Simulation summary

[rev-vdW-DF2] graphite (C) [P63/mmc], ultrathin sheet, 1 layer: cleavage energy = 0.37 J m⁻²
[r²SCAN] SnS2 [I41/amd]: a-axis lattice constant = 7.380 Å, c lattice constant = 10.43 Å
[GGA-PBEsol] Li2PtF6(001) surface [P42/mnm], 4.6 Å film: mean nearest-neighbour distance = 1.923 Å, z_max − z_min of the slab's atomic positions = 2.869 Å, minimum interatomic distance = 1.893 Å
[revPBE+D3(BJ)] Hg2ZnTe3(100) surface [Imm2], 9.1 Å film: valence band maximum below the vacuum level = 5.01 eV
[GGA-PBE] AuCd-type MoIr(001) surface, 9.7 Å film: mean nearest-neighbour distance = 2.705 Å, z_max − z_min of the slab's atomic positions = 7.829 Å, minimum interatomic distance = 2.689 Å
[PET-OMAD-S (machine-learned potential)] ZnAl3C3 [R3m]: V/N = 11.7 Å^3/atom
[GGA-PBE] marcasite-type FeSe2 [Pnnm], (010) surface, 5.8 Å film (remark: doubtful): mean nearest-neighbour distance = 2.306 Å, z_max − z_min of the slab's atomic positions = 4.553 Å, minimum interatomic distance = 2.277 Å
[LDA] zinc-blende GaAs [F-43m]: computed E_g^dir = 0.445 eV [measured: band gap 1.42 eV (zincblende, 300 K, spectroscopic ellipsometry)]
[PET-OMAD-S+D3(BJ) (machine-learned potential)] Hf4TiS10 [C2/m]: formation energy per atom = -1.66 eV per atom
[GGA-PBE] TaNbP2(010) surface [Pc], 4.7 Å film (remark: doubtful: it includes the strain energy of another functional's geometry): surface energy per unit area = 2.03 J m⁻²
[PBE+D3(BJ)] VSnSe4 [C2/m], sheet, 2 layers: cleavage energy = 0.46 J m⁻²
[GGA-PBE] WMoSi4 [P4/mmm], Mn substituting for W, 1 in 4: ΔE_sub = 0.40 eV
[GGA-PBE] TiNb [I41/amd], (110) surface, 4.6 Å film: average DOS within approximately ±0.2 eV of the Fermi level = 1.355 states/eV per atom
[GGA-PBE] Ge5Si9 [R3m], Sb substituting for Si (site 6 of 9), 3.7% Sb: a-axis lattice constant = 3.956 Å, c lattice constant = 67.70 Å, mean dopant-site bond length (CN = 4) = 2.632 Å, volumetric strain based on volume per atom = 1.400 %
[rVV10] Ge2Si [P21/m], P substituting for Si, 1 in 8 (remark: doubtful: it includes the strain energy of another functional's geometry): ΔE_sub = 0.15 eV
[HSE06@PBE] SnSi3(100) surface [Pmn21], 8.1 Å film, hydrogen-capped: computed E_g^dir = 1.739 eV
[MACE-MPA-0 (machine-learned potential)] Si2CGe(100) surface [Pmn21], 10.0 Å film: surface energy per unit area = 0.78 J m⁻²
[LDA] Mg7ZnS8 [Cmmm], Ag substituting for Mg (site 1 of 4), 1 in 21 (remark: doubtful: it includes the strain energy of another functional's geometry): ΔE_sub = 3.70 eV
[GGA-PBEsol] Ti4CN3 [P4/mmm], neutral N vacancy (site 2 of 2), 32-atom cell, from the pure elements: formation energy E_f = 2.83 eV
[GGA-PBEsol] Hf4C3N(11-20) surface [R-3m], 6.6 Å film: workfunction = 3.38 eV
[GGA-PBEsol] HfGe2(001) surface [Cmcm], 3.8 Å film: average DOS within approximately ±0.2 eV of the Fermi level = 0.774 states/eV per atom
[PBEsol+D3(BJ)] LiNbO3-type MgSiO3(11-20) surface, 9.7 Å film: electron affinity = 2.87 eV
[WC] C11b TaNi2(110) surface, 11.2 Å film: average DOS within approximately ±0.2 eV of the Fermi level = 0.579 states/eV per atom
[PBE+D3(BJ)] SnTi2S6 [P-3m1], Bi substituting for S (site 1 of 3), 16.7% Bi: a-axis lattice constant = 3.489 Å, c lattice constant = 17.93 Å, mean dopant-site bond length (CN = 3) = 3.041 Å, volumetric strain based on volume per atom = 6.329 %
[GGA-PBEsol] CrF2 [P21/c], (010) surface, 6.9 Å film: net magnetization = 1.33 μ_B/atom
[GGA-PBE] wurtzite InP(11-20) surface, 4.2 Å film: surface energy per unit area = 0.43 J m⁻² [measured: InP (F-43m): surface energy 0.86 J/m² (single crystal, (110) face, indentation bend fracture)]
[GGA-PBE] cubic BP: ε_s = 9.3 [measured: static permittivity 11]
[PET-OMat-S (machine-learned potential)] Na6MnCl8 [Fm-3m]: longitudinal sound velocity v_l (polycrystalline) = 4.152 km s⁻¹, polycrystalline shear wave velocity = 2.367 km s⁻¹, θ_D from elastic constants = 270.7 K
[r2SCAN+rVV10] TiMoN2 [P-6m2]: average DOS within approximately ±0.4 eV of the Fermi level = 0.473 states/eV per atom
[LDA] Hg2STe [P63mc], neutral S self-interstitial, 32-atom cell, from the pure elements (remark: doubtful: it includes the strain energy of another functional's geometry): formation energy E_f = 1.46 eV
[GGA-PBE] w-BN(10-10) surface [P63mc], 4.4 Å film: surface energy per unit area = -0.40 J m⁻²
[rev-vdW-DF2] NbHfTe4 [P-6m2], As substituting for Te (next to 3 Nb), 25% As: mean dopant-site bond length (CN = 3) = 2.586 Å